First-principles data

- Tl2Cd2(SO4)3 (space group P213): HSE06+D3 (remark: D3 may have made this false) V/N 15.2 Å^3/atom; vs experimental value: volume = 14.69 Å³/atom (diffraction)
- rhombohedral Ce₁₅B₈N₂₅ (space group R-3c), with r2SCAN cell and atomic positions: HSE06 calculated Eg 0.16 eV
- Cs2ZnSn3Se8 (space group P212121): vdW-DF-cx enthalpy of formation -0.66 eV/atom
- type-I clathrate K₄Si₂₃: vdW-DF2 enthalpy of formation 0.04 eV/atom
- beta-HfB₂O₅: PET-OMAD, Reuss's bound at 300 K, on a structure that the potential relaxed and DFT didn't bulk modulus B0 214 GPa; vs experimental value: bulk modulus = 223 GPa (single crystal, synchrotron single-crystal X-ray diffraction in a diamond anvil cell)
- Ba5In4Te4S7 (space group Imm2), on the r2SCAN+rVV10 structure: r2SCANh calculated Eg 2.19 eV; vs experimental value: band gap = 2.13 eV (optical absorption edge)
- monoclinic orthophosphoric acid (H₃PO₄) (space group P2₁/c): r2SCANh enthalpy of formation -1.63 eV/atom; vs experimental value: formation enthalpy = -1.657 eV/atom (monoclinic)
- cubic uranium trisilicide (USi₃) (space group Pm-3m): r2SCAN0 cell length a 4.046 Å; vs experimental value: a = 4.04 Å (AuCu3 type, given as U-U distance)
- GdPd (space group Cmcm): r2SCAN+D3 spin moment of gadolinium 7.12 Bohr magnetons
- LaAu2Ge2 (space group I4/mmm): BEEF-vdW V/N 21.9 Å^3/atom
- monoclinic NaCeP₂Se₆ (space group P2₁/c): optB86b-vdW cell length a 12.103 Å, b lattice parameter 7.683 Å, c-axis lattice parameter 11.663 Å, β 111.72 deg
- α-elemental tin (space group Fd-3m): revPBE zone-centre transverse optical phonon frequency 168 cm^-1, ωLO(q → 0) 168 cm^-1; vs experimental value: zone-centre TO phonon = 197 cm⁻¹ (α, 300 K), zone-centre LO phonon = 6 THz (α (diamond type))